Computed values

r2SCAN+rVV10 predicts that RbHg<sub>2</sub>Br<sub>4</sub> in P1 has a calculated least direct gap of 2.56 eV and a calculated band gap with spin-orbit coupling of 2.50 eV. HSE06 hybrid DFT predicts that Ba<sub>6</sub>Lu<sub>2</sub>W<sub>3</sub>O<sub>18</sub> in R-3m has a calculated least direct gap of 4.16 eV, a calculated band gap with spin-orbit coupling of 4.07 eV and a calculated least direct gap with spin-orbit coupling of 4.07 eV. HSE06 hybrid DFT predicts that LiTlCuF<sub>6</sub> in P-31c has a calculated least direct gap of 3.24 eV and a calculated band gap with spin-orbit coupling of 3.24 eV. HSE06 hybrid DFT gives Y<sub>2</sub>AgAuS<sub>4</sub> in P-6m2 a calculated least direct gap of 3.07 eV, a calculated band gap with spin-orbit coupling of 2.68 eV and a calculated least direct gap with spin-orbit coupling of 2.96 eV. HSE06 hybrid DFT predicts that Bi<sub>2</sub>SnSe<sub>4</sub> in Cmcm has a calculated least direct gap of 1.26 eV, a calculated band gap with spin-orbit coupling of 0.30 eV and a calculated least direct gap with spin-orbit coupling of 0.53 eV. r2SCAN+rVV10 gives K<sub>2</sub>BaHg<sub>2</sub>Se<sub>4</sub> in C2/m a calculated least direct gap of 1.08 eV and a calculated band gap with spin-orbit coupling of 0.98 eV. r2SCAN+rVV10 predicts that V2O5 in Cmcm has a calculated least direct gap of 2.69 eV. When V2O5 (Pmmn) is measured, the smallest direct gap is 2.3 eV (powder, diffuse reflectance). HSE06 hybrid DFT gives La<sub>2</sub>NiPtO<sub>6</sub> in P2<sub>1</sub>/c a calculated least direct gap of 3.55 eV and a calculated band gap with spin-orbit coupling of 3.37 eV. HSE06 hybrid DFT gives Ba<sub>2</sub>TcO<sub>4</sub> in I4/mmm a calculated least direct gap of 3.07 eV. HSE06 hybrid DFT predicts that YBiFe<sub>2</sub>O<sub>6</sub> in R3 has a calculated least direct gap of 3.27 eV and a calculated band gap with spin-orbit coupling of 3.00 eV. r2SCAN+rVV10 gives NaNpCl<sub>4</sub> in Imma a calculated least direct gap of 1.88 eV and a calculated band gap with spin-orbit coupling of 1.72 eV. r2SCAN+rVV10 gives C<sub>12</sub>H<sub>18</sub>Br<sub>4</sub> in Cc a calculated least direct gap of 4.42 eV. HSE06 hybrid DFT gives SrCa5Se6 in C2/m a calculated least direct gap of 3.67 eV, a calculated band gap with spin-orbit coupling of 2.83 eV and a calculated least direct gap with spin-orbit coupling of 3.58 eV. HSE06 hybrid DFT predicts that chalcopyrite ZnGeAs<sub>2</sub> has a calculated least direct gap of 1.04 eV and a calculated band gap with spin-orbit coupling of 0.97 eV. In experiments on it, the band gap is 1.15 eV (chalcopyrite, at Γ). HSE06 hybrid DFT predicts that KTlSO<sub>4</sub> in P2<sub>1</sub>/m has a calculated least direct gap of 5.89 eV, a calculated band gap with spin-orbit coupling of 5.60 eV and a calculated least direct gap with spin-orbit coupling of 5.60 eV. HSE06 hybrid DFT predicts that Li2Ga2Se3S in C2 has a calculated least direct gap of 3.39 eV and a calculated band gap with spin-orbit coupling of 3.33 eV.